Computed values

HSE03 gives Cd1 Mg4 O7 Zn2 [C2/m] a calculated VBM–CBM gap of 3.02 eV.
rigid-ion Morse (force field) gives ordered Zr0.25Ti0.75O2 [I-42m] (remark: doubtful: the cell and its end members may not have kept one structure) a mixing energy relative to ZrO2 and TiO2 in the P42/nmc structure of 71.84 meV atom⁻¹.
GGA-PBEsol predicts that the hexagonal close-packed Ti (0001) surface (9.2 Å thick film) has a γ_surf of 2.16 J m⁻². Measurements on Ti (P63/mmc) find a mean surface energy of 1.7 J/m².
r²SCAN gives a Vac_Si^0 center in willemite-II Si3N4 [I-43d] (28-atom simulation cell, Si-rich chemical potentials) an energy of formation of 10.56 eV.
GGA-PBEsol gives ordered In0.2Ga0.6Al0.2As [Imm2] a harmonic mean of the directional hole effective masses of 0.072 m_0, a Voigt–Reuss–Hill shear modulus of 37.90 GPa, a VRH Young's modulus of 95.61 GPa, an isotropic Poisson ratio (VRH) of 0.261 and a calculated Vickers hardness (empirical relation) of 5.724 GPa.
HSE06@PBE gives the (001) surface of rock-salt MgSe [Fm-3m] (10.9 Å film) a calculated lowest direct band-gap energy E_dir of 3.271 eV. Measurements on bulk MgSe (zinc blende, F-43m) find a band gap of 4.05 eV (300 K).
LDA gives a H_i^0 center in ordered Hf0.5Zr0.25Ti0.25O2 [I-4] (24 atoms per supercell) (remark: doubtful) a calculated widest band gap in the vicinity of the Fermi level of 3.563 eV.
r²SCAN gives the ordered In0.5Ga0.5Sb (11-20) surface [P3m1] (6.7 Å thick film) an electron affinity of 4.42 eV.
GGA-PBEsol predicts that a (110)-oriented film of Eu1 O1 (t ≈ 9 Å, outermost Eu atoms replaced with Y) has a largest atomic spin magnetic moment of 6.578 Bohr magnetons.
GGA-PBEsol predicts that the L11 NiCu (11-20) surface [R-3m] (3.7 Å thick film) has a ⟨dNN⟩ of 2.370 angstrom, a slab thickness between the outermost nuclei of 2.429 angstrom and a separation of the closest pair of atoms of 2.257 angstrom.
GGA-PBEsol gives a Vac_Te^0 center in ordered PtS0.5SeTe0.5 [Cm] (36 atoms per supercell) an average outward displacement of the defect's nearest neighbors of -0.021 angstrom and a maximum atomic displacement in the host lattice of 0.122 angstrom.
PBE+D3(BJ) predicts that a freestanding sheet of ε-InSe (number of layers: 3) has a harmonic mean of the directional hole effective masses of 1.547 m_0.
r²SCAN gives ordered Zn0.5Cd0.5O [P-4m2] a Voigt–Reuss–Hill shear modulus of 25.18 GPa, a VRH Young's modulus of 70.84 GPa, a mixing energy relative to ZnO and CdO in the F-43m structure of 22.76 meV atom⁻¹, an isotropic Poisson ratio (VRH) of 0.407, a longitudinal sound velocity vl (polycrystalline) of 5.052 km/s and a S-wave velocity of the polycrystalline material of 2.002 km/s.
LDA gives a S_Se^0 center (site 2 of 2) in S1 Se1 Sn1 [P3m1] (relative to the pure elements, supercell of 24 atoms) (remark: doubtful: it includes the strain energy of another functional's geometry) an energy of formation of -0.25 eV.
LDA gives a Vac_Fe^0 center (site 3 of 3) in Fe7 Ru1 [P-6m2] (24-atom simulation cell, Ru-rich chemical potentials) (remark: doubtful: it includes the strain energy of another functional's geometry) an energy of formation of 4.95 eV.
r²SCAN predicts that the As1 Ni1 Rh1 (100) surface [P4/nmm] (7.1 Å thick film) has an E_vac − EF of 4.83 eV.
GGA-PBEsol predicts that Zr2Ga [I4/mcm] has a ΔEf of -0.51 eV atom⁻¹. Experiment gives Zr2Ga (I4/mcm) a formation enthalpy of -160.2 kJ/mol (powder, high-temperature direct synthesis calorimetry).
GGA-PBEsol gives the (100) surface of FeB-type TiSi [Pnma] (12.9 Å film) an E_vac − EF of 2.98 eV.
r²SCAN predicts that the C1 Mo1 N2 Nb3 (100) surface [I4mm] (10.9 Å thick film) has an E_vac − EF of 3.45 eV.
rev-vdW-DF2 predicts that a Vac_S^0 center in ordered W0.5Mo0.5S0.5Te1.5 [P3m1] (24 atoms per supercell) (remark: doubtful) has a total spin moment ms of the cell of 0.223 Bohr magnetons and a largest atomic spin magnetic moment of 0.073 Bohr magnetons.
GGA-PBE gives a Vac_Si^0 center (next to 2 Ge, 2 Mo, 3 Si and 3 W) in ordered W0.5Mo0.5Ge0.5Si1.5 [P2_1/m] (relative to the pure elements, supercell of 24 atoms) an energy of formation of 2.40 eV.
GGA-PBEsol predicts that the Ga1 Hf1 (11-20) surface [P-6m2] (6.2 Å thick film) has an E_vac − EF of 3.37 eV.
GGA-PBE gives Al1 In1 S4 Zn1 [R3m] (remark: without LO-TO splitting) a top zone-centre optical mode of 442 cm⁻¹.
MACE-MPA-0 (machine-learned potential) gives Pt3Se4Te2 [C2/m] an atomic volume of 24.1 Å^3/atom.
GGA-PBE gives Co6 Fe1 Mn1 Ni6 Pt2 [I-42m] an average DOS within approximately ±0.4 eV of the Fermi level of 1.237 states/eV per atom, a spin polarization ratio near the Fermi energy of -36.85 % and a largest atomic spin magnetic moment of 2.795 Bohr magnetons.
WC predicts that the (110) surface of gupeiite (Fe3Si) (3.9 Å thick film) has an E_vac − EF of 4.62 eV.
GGA-PBEsol predicts that O12 Re1 W3 [P4/mmm] (remark: doubtful) has an average DOS within approximately ±0.4 eV of the Fermi level of 0.116 states/eV per atom.
GGA-PBE predicts that zinc-blende GaSb [F-43m] has an a-axis length of 6.218 angstrom. Measurements on it find a = 6.08 Å (sphalerite, single crystal, whisker, electron diffraction).
GGA-PBE gives Co1 Li1 Na1 O4 Ti1 [Cm] an average distance d_avg from Co to the 6 nearest atoms of 2.128 angstrom and an average distance d_avg from Ti to the 6 nearest atoms of 2.001 angstrom.
SevenNet-l3i5 (machine-learned potential) predicts that ordered Lu2Mg0.5Hg0.5S4 [F-43m] has a compression modulus of 65 GPa.
LDA predicts that the Co1 Ni1 Si4 (110) surface [I4_1/amd] (5.7 Å thick film) has an average DOS within approximately ±0.2 eV of the Fermi level of 0.557 states/eV per atom.
GGA-PBE predicts that the wurtzite GaP (10-10) surface [P6_3mc] (10.0 Å thick film) has an electron affinity of 3.79 eV. When GaP (cubic, F-43m) is measured, the electron affinity is 4 eV.